PET-MAD-S 1.6 (machine-learned potential) gives ordered In0.5Ga0.5P0.25As0.75 in P3m1, #156 (pressure: 4 GPa) a cell volume per atom of 23.6 Å^3/atom.
OFR2 predicts that Tl2CaI4 in C2/m, #12 (pressure: 1 GPa) has a cell volume per atom of 37.1 Å^3/atom.
EV93 predicts that AlGa3Sc2N6 in Cmmm, #65 has a computed minimum direct energy gap of 1.256 eV.
PBEsol gives InGa2P3 in Cmc21 (+1.2% biaxial strain in the (100) plane) a softest optical mode frequency at q = 0 (negative if unstable) of 52.35 cm^-1.
MACE-MPA-0 (machine-learned potential) gives LaNiCuSi2 in I-4m2 a ΔEf of -0.68 eV atom⁻¹.
PBEsol predicts that KLi2Cu3P2 in R-3m has a softest optical mode frequency at q = 0 (negative if unstable) of 82.12 cm^-1.
r²SCAN gives Ba2NF in R-3m, #166 a lattice parameter a of 3.994 Å, a lattice parameter c of 19.92 Å, a calculated density of 5.569 g/cc, a mean nearest-neighbour distance of 2.799 Å, a shortest N–neighbor distance in the first coordination shell of 2.753 Å and a longest N–X distance (X = first-shell neighbor) of 2.753 Å.
r2SCAN+rVV10 gives LuScTe3 in Cmc21, #36 (remark: doubtful) an electron effective mass of 0.63 m_0.
SevenNet-0 (machine-learned potential) predicts that RhSrGe3 in I4mm, #107 (pressure: 5 GPa) has a softest optical mode frequency at q = 0 (negative if unstable) of 59.86 cm^-1.
PBEsol gives CoNbSi in P4/nmm, #129 (remark: without LO-TO splitting) a top zone-centre optical mode of 430 cm^-1.
PBEsol+DMFT predicts that Mo2PbBaO6 in Fm-3m, #225 has a maximum dynamically screened moment of a d shell in the paramagnetic state of 0.555 Bohr magnetons, a largest unscreened (instantaneous) d-shell local moment of 1.792 Bohr magnetons and a quasi-particle mass in units of the bare band mass of 1.563.
MACE-MPA-0+D3(BJ) (machine-learned potential) gives ordered Cd0.25Hg0.25Zn0.5S in Cm, #8 (uniaxially strained by +1.5% along [010]) a total energy per atom referenced to zero strain of 0.902 meV/atom and a uniaxial tensile stress (negative in compression) of 0.856 GPa.
HSE06 predicts that Pd5ZnAs in P4/mmm (on the lattice of Pd5ZnP) has a mean density of states in a window of roughly ±0.2 eV centred on EF of 0.245 states/eV per atom.
PET-OMat-S (machine-learned potential) predicts that CoMo2Ti3 in P4/mmm, #123 has a VRH shear modulus G of 31.20 GPa, a VRH-averaged elastic modulus E of 88.13 GPa, a C11 of 221.7 GPa, a C12 of 153.7 GPa, a C13 of 128.3 GPa and a C33 of 239.8 GPa.
PBEsol gives OsSmGe3 in I4mm, #107 a total magnetic moment per atom of 1.12 Bohr magnetons per atom.
r2SCAN+SOC gives SnRaF6 in R-3, #148 a cell volume per atom of 15.4 Å^3/atom.
HSE06 gives BiSn4In4Sb3 in P-43m, #215 a ΔEf of 0.19 eV atom⁻¹.
r2SCAN+rVV10 predicts that SrAlGaPo4 in I222 has an electron effective mass of 0.21 m_0.
PBEsol+SOC predicts that MnNiO2 in Cmmm has a total magnetic moment per atom of 1.10 Bohr magnetons per atom.
PET-OMat-S (machine-learned potential) predicts that Al4PdNiRu4 in Amm2, #38 has a maximum phonon frequency at Γ (simulation cell) of 351.4 cm^-1.
r2SCAN+D3(BJ) gives ordered SbN2Se0.5S1.5 in Cm, #8 an average distance from Se to its 3 nearest neighbors of 2.745 Å and an average distance from S to its 3 nearest neighbors of 2.636 Å.
PET-OMat-S (machine-learned potential) predicts that ordered In0.5Ga0.5P0.5Sb0.5 in Pmm2, #25 (under biaxial strain of +1% in the (100) plane) has a directionally averaged lattice thermal conductivity κL at room temperature of 12.78 W/mK and an average lattice thermal conductivity of the isotopically pure crystal at room temperature of 12.94 W/mK.
rev-vdW-DF2 predicts that GaIn2NaI4 in P2/m, #10 has a hole conductivity effective mass (directional harmonic mean) of 0.268 m_0.
r²SCAN predicts that LuIn2GaN4 in P3m1 has a softest optical mode frequency at q = 0 (negative if unstable) of 58.10 cm^-1, a directionally averaged lattice thermal conductivity κL at room temperature of 37.49 W/mK, a κL (⊥ c, 300 K) of 44.30 W/mK, a lattice thermal conductivity κL along c at room temperature of 23.87 W/mK and an average lattice thermal conductivity of the isotopically pure crystal at room temperature of 37.93 W/mK.
HSE06 gives Y2In in P63/mmc (+2.4% uniaxial strain along [1-100]) a softest optical mode frequency at q = 0 (negative if unstable) of 67.77 cm^-1.
PBEsol predicts that GaAsSiO in P4/nmm, #129 (with the lattice vectors of CrAsSiO) (remark: doubtful) has a mean density of states in a window of roughly ±0.2 eV centred on EF of 0.350 states/eV per atom.
r²SCAN gives AuTi6Te2 in P-62m, #189 a calculated density of 7.426 g/cc, a mean nearest-neighbour distance of 2.709 Å, a lattice parameter a of 7.222 Å, a lattice parameter c of 3.660 Å and an average of the 6 shortest interatomic distances from the Au site of 2.581 Å.
r²SCAN gives Na2Be2SbAs in P-6m2 (1 + 1 superlattice) an electron effective mass of 0.50 m_0.
r²SCAN gives Bi2Mg2Ca in P-3m1, #164 (pressure: 1 GPa) a softest optical mode frequency at q = 0 (negative if unstable) of 60.33 cm^-1, a directionally averaged lattice thermal conductivity κL at room temperature of 5.777 W/mK, a κL (⊥ c, 300 K) of 5.742 W/mK, a lattice thermal conductivity κL along c at room temperature of 5.845 W/mK and an average lattice thermal conductivity of the isotopically pure crystal at room temperature of 5.810 W/mK. In experiments on Bi2Mg2Ca (P-3m1) at ambient pressure, the thermal conductivity is 2.91 W/(m K) (polycrystal, 295 K, less the electrons' part, measured total less Wiedemann-Franz electronic part). In experiments on Bi2Mg2Ca (P-3m1) at ambient pressure, the thermal conductivity is 2.9 W/(m K) (polycrystal, 302 K, less the electrons' part).
PBEsol predicts that La4Se3O4 in Amm2, #38 (under biaxial strain of -2.4% in the (010) plane) (remark: doubtful: the k-mesh, or the interpolation on it, may be too coarse) has an orientationally averaged electronic relative permittivity εr,∞ of 12.34.
PBEsol gives Rb2CuAgZn2Se4 in C2/m an electron effective mass of 0.24 m_0.
r²SCAN gives GaAlIn4P4Sb2 in P1, #1 a cell volume per atom of 26.5 Å^3/atom.